Simulation summary

HSE06@PBE predicts that K3P (P63/mmc) has a computed smallest direct gap of 0.873 eV.
DFT-LDA gives Hg₆S₂SeTe₃ (Cm) a volume of 29.5 Å³ per atom.
MACE-MPA-0 (machine-learned potential) predicts that MgZnO2 (P3m1) (+1.5% biaxial strain in the (0001) plane) has a lowest optical phonon at the zone centre (negative if imaginary) of 130.5 cm⁻¹.
rigid-ion Morse (force field) predicts that Mg₃ZnO₄ (Pm3̄m) ((001)-plane biaxial strain: -1%) has a volume of 9.3 Å³ per atom.
SevenNet-l3i5+D3(BJ) (machine-learned potential) predicts that In₄TeSe₂S (P3m1) has a volume of 30.6 Å³ per atom.
r²SCAN predicts that inverse perovskite Ti₃AlN has a density of 4.394 g/cm³, a mean distance to the nearest neighbour of 2.229 Å, a lattice constant a of 4.117 Å and a mean distance from the N site to its 6 nearest neighbours of 2.058 Å. In experiments on it, a = 4.11 Å (cubic antiperovskite).
GGA-PBEsol predicts that Rb2SiF6 (Fm-3m) (+1% uniaxial strain along [111]) has a volume of 16.6 Å³ per atom.
r²SCAN gives CZTSe (Fmm2) a volume of 23.1 Å³ per atom. Experiment gives Cu2ZnSnSe4 (I-42m) a volume of 22.93 Å³/atom (diffraction).
MS2 predicts that Ga₃AlP₄ (Cm) has a computed smallest direct gap of 1.879 eV.
GGA-PBE gives L12 Ni₃Pt a density of states within about 0.2 eV of the Fermi level of 1.572 states/eV per atom, a spin polarisation near the Fermi level of -65.65 % and a largest spin moment on one atom of 0.723 μB.
revPBE predicts that Chevrel phase Mo₆CaS₈ ([0001] axis strained uniaxially by +0.8%) (remark: doubtful) has a density of states within about 0.4 eV of the Fermi level of 0.455 states/eV per atom.
PET-OMat-S (machine-learned potential) predicts that In3Ga (Cmmm) (at 1 GPa) (remark: without LO-TO splitting) has a top optical phonon of 125 cm⁻¹.